DFT results

- tetrachloromethane (CCl₄) (I4̄2m): HSE06+D3 calculated smallest valence-to-conduction band gap at the same k-point 6.253 eV, median energy of optical transitions 12.58 eV
- MgSnO2 (Imma): r2SCAN+D3(BJ) calculated smallest valence-to-conduction band gap at the same k-point 2.234 eV
- BaCa₂GaO₄F (I4/mcm), biaxial ε∥ = -1%, (001) plane: PBEsol calculated smallest valence-to-conduction band gap at the same k-point 4.396 eV
- LiZnBN2 (I-4m2): LDA calculated smallest valence-to-conduction band gap at the same k-point 3.114 eV
- AuBiTe (C2/c), biaxially strained by +2.4% in the (001) plane, cell otherwise fixed: HSE06 calculated smallest valence-to-conduction band gap at the same k-point 0.817 eV, ΔE vs. the undeformed cell 6.327 meV/atom, average in-plane stress (tensile positive) 1.329 GPa
- RaCaScSbO₆ (F4̄3m): LAK calculated smallest valence-to-conduction band gap at the same k-point 4.468 eV
- Ba₂SbTaO₆ (C2/m): LDA calculated smallest valence-to-conduction band gap at the same k-point 1.718 eV
- Ga₇AlTe₃Se₅ (P3m1), pressure: 2 GPa: HSE06+D3 calculated smallest valence-to-conduction band gap at the same k-point 1.374 eV
- Lu₂Bi₄O₉ (C2), fixed La₂Bi₄O₉ cell: vdW-DF-C09 calculated smallest valence-to-conduction band gap at the same k-point 1.797 eV
- C12H4F4Cl2Se2 (P-1), -1.5% uniaxial strain along [010], other dimensions held: HSE06+D3 calculated smallest valence-to-conduction band gap at the same k-point 2.644 eV, ΔE vs. the undeformed cell 1.039 meV/atom, axial stress under uniaxial loading (tensile positive) -1.186 GPa
- TeSeO₄ (Ima2), biaxial ε∥ = -4.5%, (100) plane: r²SCAN calculated smallest valence-to-conduction band gap at the same k-point 3.213 eV
- rock salt zinc(II) oxide (Fm3̄m): HSEsol calculated smallest valence-to-conduction band gap at the same k-point 3.876 eV; vs experiment: ZnO (P63mc): band gap 3.2 eV (300 K)
- Pb3Si3N8 (P-6), +1.6% biaxial strain in the (0001) plane: mBJ calculated smallest valence-to-conduction band gap at the same k-point 0.888 eV
- F (C2/m): r²SCAN calculated smallest valence-to-conduction band gap at the same k-point 3.453 eV
- RbKOsO₂F₄ (Cm), pressure: 4 GPa: PBEsol calculated smallest valence-to-conduction band gap at the same k-point 1.149 eV
- Mg2HgCdSe4 (P3m1): r²SCAN calculated smallest valence-to-conduction band gap at the same k-point 1.020 eV
- W2SnS6 (P3m1): HSE06+D3(BJ) calculated smallest valence-to-conduction band gap at the same k-point 1.767 eV
- C13H16Ru (P-1), at 8 GPa: HSE06+D3(BJ) calculated smallest valence-to-conduction band gap at the same k-point 4.349 eV
- Ga₂SeS (P2/m), -1% uniaxial deformation along [010]: HSE06 calculated smallest valence-to-conduction band gap at the same k-point 2.654 eV
- YbLa₂O₄I (P4/mmm), biaxially strained by +3% in the (001) plane, cell otherwise fixed: HSE06 (remark: 4f levels left out) calculated smallest valence-to-conduction band gap at the same k-point 4.027 eV, ΔE vs. the undeformed cell 22.00 meV/atom, average in-plane stress (tensile positive) 5.803 GPa
- table salt (NaCl) (R3m), fixed AgCl cell: HSE06 calculated smallest valence-to-conduction band gap at the same k-point 6.644 eV, directional harmonic mean hole mass ⟨1/mh*⟩⁻¹ 2.075 mₑ; vs experiment: unstrained NaCl (Fm-3m): band gap 8.97 eV
- Cs₂InSb (P2₁/m), +1% uniaxial deformation along [010]: HSE06 calculated smallest valence-to-conduction band gap at the same k-point 0.797 eV, directional harmonic mean hole mass ⟨1/mh*⟩⁻¹ 1.281 mₑ, ΔE vs. the undeformed cell 0.414 meV/atom, axial stress under uniaxial loading (tensile positive) 0.260 GPa
- BaYSe₂H (P4/mmm): HSE06 calculated smallest valence-to-conduction band gap at the same k-point 2.683 eV, Voigt–Reuss–Hill shear modulus 30.58 GPa, isotropic Young's modulus in the Voigt–Reuss–Hill (VRH) scheme 76.33 GPa, stiffness matrix element C11 129.2 GPa, stiffness matrix element C12 30.42 GPa, stiffness matrix element C13 13.81 GPa
- α-tetrafluoromethane, biaxially strained by +1.5% in the (001) plane, cell otherwise fixed: evGW0@r2SCAN calculated smallest valence-to-conduction band gap at the same k-point 15.20 eV
- zinc blende cadmium telluride (F4̄3m): r²SCAN calculated smallest valence-to-conduction band gap at the same k-point 1.156 eV; vs experiment: band gap 1.44 eV
- ScSe₂ (C2/m): HSE03 calculated smallest valence-to-conduction band gap at the same k-point 1.524 eV
- InAl₅N₆ (P3m1), biaxial ε∥ = -3%, (0001) plane: HSE06@PBE calculated smallest valence-to-conduction band gap at the same k-point 2.311 eV
- B₇NP₆ (I4̄m2): mBJ calculated smallest valence-to-conduction band gap at the same k-point 1.408 eV
- Cu₃Ga₃SiSe₈ (P4̄): HSE06 calculated smallest valence-to-conduction band gap at the same k-point 2.015 eV
- WSSe (R3m): rVV10 calculated smallest valence-to-conduction band gap at the same k-point 1.634 eV; vs experiment: WSSe (alloy, P63/mmc): optical gap 1.77 eV (1 layer, micro-photoluminescence peak)
- Ni2In-type SrF2 (P63/mmc), at 12 GPa: B3LYP calculated smallest valence-to-conduction band gap at the same k-point 9.345 eV, median energy of optical transitions 17.43 eV
- MgZn4Se4Te (Imm2), -3.6% biaxial strain in the (001) plane: mBJ calculated smallest valence-to-conduction band gap at the same k-point 2.368 eV